DFT results

r²SCAN+SOC run on Ti6InGaSe in F-43m finished: volume = 18.3 Å³ per atom
HSE06 run on Cu8In in I4/mmm, #139 finished: volume = 13.0 Å³ per atom
PET-OMAD-S+D3(BJ) (machine-learned potential) run on RbBr in R3m finished: volume = 37.6 Å³ per atom; vs measured: RbBr (Fm-3m): volume 40.65 Å³/atom (diffraction)
MEAM (force field) run on TiPt7 in I4/mmm, #139 finished: volume = 15.2 Å³ per atom